Calculated properties

We ran PBE0 on CaCuP₂O₇ in #14 (remark: of the electrons alone, at long wavelengths) and found that its RI is 1.67 and its optical anisotropy Δn is 0.0568. In the lab, Mg3(BO3)2 (Pnnm) shows a refractive index of 1.6527 (at 589 nm, least principal value, 298 K). When kotoite-type trimagnesium diborate is calculated with r2SCAN meta-GGA (remark: of the electrons alone, at long wavelengths), the RI is 1.65 and the optical anisotropy Δn is 0.0178. When K₂Mo₂O₇ (dipotassium dimolybdate) in #2 is calculated with revPBE+D3 (remark: of the electrons alone, at long wavelengths), the RI is 1.79 and the optical anisotropy Δn is 0.236. We ran HSEsol on tetragonal barium molybdate(VI) (remark: of the electrons alone, at long wavelengths) and found that its RI is 1.82 and its optical anisotropy Δn is 0.00672. When BN (F-43m) is measured, the refractive index is 2.1 (zincblende). When BN (hexagonal layered (hBN), P63/mmc) is measured, the size of the birefringence is 0.9 (single crystal, at 250 nm, optically negative, imaging spectroscopic ellipsometry). We ran DFT (PBEsol) on zinc-blende boron nitride (using the r²SCAN-relaxed structure) (remark: on the structure from r²SCAN, of the electrons alone, at long wavelengths) and found that its RI is 2.15 and its optical anisotropy Δn is 0.000. When bismuthinite (bismuth trisulfide) in #62 (r2SCAN+rVV10 optimized structure) is calculated with r2SCAN with spin-orbit coupling (remark: by independent particles and with the shift to HSE06's gap, at long wavelengths), the RI is 3.62 and the optical anisotropy Δn is 0.369. In the lab, Mg2Ge (Fm-3m) shows a refractive index of 3.9 (at 550 nm, approximate value). We ran r2SCAN meta-GGA on cubic dimagnesium germanide (r2SCAN+rVV10 optimized structure) (remark: of the electrons alone, at long wavelengths) and found that its RI is 3.60 and its optical anisotropy Δn is 0.000. When double perovskite barium magnesium tungstate in #225 (r2SCAN-D4 optimized structure) is calculated with r2SCAN meta-GGA (remark: of the electrons alone, at long wavelengths), the RI is 2.06 and the optical anisotropy Δn is 0.000. When Ca2AlNbO6 in P21/c is calculated with B3LYP (remark: of the electrons alone, at long wavelengths), the RI is 2.00 and the optical anisotropy Δn is 0.0144. Experiment gives AgCl (Fm-3m) a refractive index of 2. When rock-salt silver monochloride in #225 is calculated with DFT-LDA (remark: of the electrons alone, at long wavelengths), the RI is 2.42 and the optical anisotropy Δn is 0.000. We ran HSEsol on scheelite lithium gadolinium tetrafluoride (remark: of the electrons alone, at long wavelengths) and found that its RI is 1.50 and its optical anisotropy Δn is 0.0348. Measurements on PrScO3 (Pnma) find a refractive index of 2.15 (film, at 400 nm, ellipsometry). We ran r2SCAN meta-GGA on orthorhombic praseodymium scandium oxide (remark: of the electrons alone, at long wavelengths) and found that its RI is 2.13 and its optical anisotropy Δn is 0.0521. We ran DFT-LDA on InBr (indium monobromide) in #63 (remark: of the electrons alone, at long wavelengths) and found that its RI is 3.15 and its optical anisotropy Δn is 0.552. In experiments on HoFeO3 (Pnma), the size of the birefringence is 0.042 (orthorhombic perovskite, at 633 nm). We ran HSE06 hybrid DFT on HoFeO₃ (holmium ferrite) in #62 (r2SCAN-D4 optimized structure) (remark: on the structure from r²SCAN+D4, of the electrons alone, at long wavelengths) and found that its RI is 2.23 and its optical anisotropy Δn is 0.0548. In the lab, SiC (F-43m) shows a refractive index of 2.65 (cubic, at 589 nm). In the lab, SiC (α (4H or 6H)) shows a size of the birefringence of 0.043 (single crystal, at 589 nm). When 3C-carborundum is calculated with BLYP (remark: of the electrons alone, at long wavelengths), the RI is 2.60 and the optical anisotropy Δn is 0.000. Experimentally, YAlO3 (Pnma) has a refractive index of 1.938 (at 589 nm) and a size of the birefringence of 0.017 (single crystal, at 589 nm). When yttrium monoaluminate perovskite is calculated with revPBE (remark: of the electrons alone, at long wavelengths), the RI is 2.03 and the optical anisotropy Δn is 0.0354. Experiment gives LiIO3 (P63) a refractive index of 1.86 (single crystal) and a size of the birefringence of 0.15 (α, single crystal, approximate, no - ne). We ran r2SCAN meta-GGA on LiIO₃ (lithium iodate) in #173 (r2SCAN-D4 optimized structure) (remark: of the electrons alone, at long wavelengths) and found that its RI is 1.88 and its optical anisotropy Δn is 0.130. In the lab, PbO (P4/nmm) shows a refractive index of 2.665 (litharge) and a size of the birefringence of 0.13 (litharge, at 671 nm, ordinary minus extraordinary index, Li light). We ran HSEsol on PbO (plumbous oxide) in #129 (remark: of the electrons alone, at long wavelengths) and found that its RI is 2.34 and its optical anisotropy Δn is 0.0609. Experimentally, CdCr2Se4 (Fd-3m) has a refractive index of 3.02 (spinel, 298 K). When cadmium selenochromite spinel is calculated with PBE0 (remark: of the electrons alone, at long wavelengths), the RI is 2.92 and the optical anisotropy Δn is 0.000. When trirutile zinc tantalate is calculated with PBE0 (remark: of the electrons alone, at long wavelengths), the RI is 2.15 and the optical anisotropy Δn is 0.0767. As measured, GaAs (F-43m) has a refractive index of 3.4 (zincblende, 300 K). When zinc-blende GaAs in F-43m is calculated with DFT-LDA (remark: of the electrons alone, at long wavelengths), the RI is 3.74 and the optical anisotropy Δn is 0.000. In the lab, MnWO4 (P2/c) shows a refractive index of 2.22 (huebnerite, at 589 nm) and a size of the birefringence of 0.13 (hübnerite, single crystal, at 589 nm). When MnWO₄ (manganese tungsten oxide) in #13 is calculated with revPBE+D3 (remark: D3 may have made this false; of the electrons alone, at long wavelengths), the RI is 2.83 and the optical anisotropy Δn is 0.404. We ran revPBE+D3 on orthorhombic thulium orthoferrite (remark: of the electrons alone, at long wavelengths) and found that its RI is 3.40 and its optical anisotropy Δn is 0.233. We ran PBE+U on triclinic disilver dimolybdate (remark: it relaxed far from the starting structure; of the electrons alone, at long wavelengths) and found that its RI is 2.38 and its optical anisotropy Δn is 0.328.